First-principles data

With DFT-r2SCAN, we obtain for orthorhombic AgF₃ (space group #62) a volume of 15.5 Å³ per atom.

Calculations on orthorhombic Li₂HPO₄ (space group #31) with DFT-r2SCAN yield a volume of 9.8 Å³ per atom.

With DFT-r2SCAN, we obtain for tetragonal LaLuCu₂O₂S₂ (space group #99) a volume of 15.7 Å³ per atom.

With r2SCAN+rVV10, we obtain for SeAt (space group P-1) a volume of 41.3 Å³ per atom.

Calculations on tetragonal LaCdAsO (space group #129) with DFT-r2SCAN yield a volume of 20.8 Å³ per atom.

Calculations on L21 YAg₂In with DFT-r2SCAN yield a volume of 21.0 Å³ per atom. Experimentally, it has a volume of 20.66 Å³/atom (diffraction).

With DFT-r2SCAN, we obtain for NaSr2YF8 (space group I-4m2) a volume of 14.7 Å³ per atom.

With DFT-r2SCAN, we obtain for tetragonal Ca₄Mg₃Al (space group #123) a volume of 29.7 Å³ per atom.